DFT results

r2SCAN predicts that HfTi2CrC4 (space group No. 12) has a volume per atom of 10.4 A^3/atom.

PET-MAD-S 1.6 (machine-learned potential) gives CaPd2Au4 (space group No. 139) a volume per atom of 18.7 A^3/atom.

r2SCAN gives Hf6In2N (space group Fm-3m) a volume per atom of 19.4 A^3/atom.

MACE-MPA-0 (machine-learned potential) predicts that Fe4NiAl5 (space group No. 123) has a volume per atom of 11.7 A^3/atom.

PET-OMAD-S+D3(BJ) (machine-learned potential) predicts that ZnCd5Be2S4Te4 (space group No. 8) has a volume per atom of 24.6 A^3/atom.

PBEsol predicts that GaScO3 (space group R3c) has a volume per atom of 10.6 A^3/atom.

r2SCAN predicts that ZrCrMo5P4 (space group No. 38) (remark: doubtful) has a volume per atom of 14.7 A^3/atom.

PET-OMAD-S+D3(BJ) (machine-learned potential) predicts that BiSb7S12 (space group No. 6) has a volume per atom of 21.9 A^3/atom.

Experimentally, La2GeI2 (P-3m1) has a volume of 37.29 Å³/atom (diffraction). r2SCAN+D3(BJ) gives La2GeI2 (space group P-3m1) a volume per atom of 37.9 A^3/atom.

r2SCAN predicts that Co4AsP3S4 (space group No. 8) has a volume per atom of 13.7 A^3/atom.

HISS predicts that TaNb5 (space group F-43m) has a volume per atom of 18.4 A^3/atom.

r2SCAN+D3(BJ) predicts that WMoSTeSe2 (space group No. 8) has a volume per atom of 21.4 A^3/atom.

HSE06 predicts that Ca2MgRh2 (space group No. 12) has a volume per atom of 21.3 A^3/atom.

Experimentally, TaN (P-6m2) has a volume of 10.78 Å³/atom (diffraction). PBEsol predicts that WC-type TaN has a volume per atom of 10.6 A^3/atom.

HSE06 predicts that Y5NiTe4 (space group I4/m) has a volume per atom of 28.0 A^3/atom.

PBEsol gives Na2Cd2PSb (space group Cm) a volume per atom of 24.2 A^3/atom.

r2SCAN+D3(BJ)-ATM predicts that Ag2Cu7Al3 (space group No. 44) has a volume per atom of 13.0 A^3/atom.

rVV10 predicts that AuAsTe (space group No. 29) has a volume per atom of 27.1 A^3/atom.

PBEsol predicts that Sc3RuCoAl3Ga (space group P-6) has a volume per atom of 16.3 A^3/atom.

r2SCAN gives HfTaAu (space group No. 129) a volume per atom of 18.9 A^3/atom.

PBEsol gives Pb3SnTe4 (space group No. 12) a volume per atom of 32.6 A^3/atom.

PET-MAD-S 1.6 (machine-learned potential) predicts that CuSbSF2 (space group No. 63) has a volume per atom of 17.3 A^3/atom.

PBEsol gives ScPdCu4 (space group No. 216) a volume per atom of 13.2 A^3/atom.

PBEsol gives HfTi2SiO8 (space group Cmmm) a volume per atom of 10.2 A^3/atom.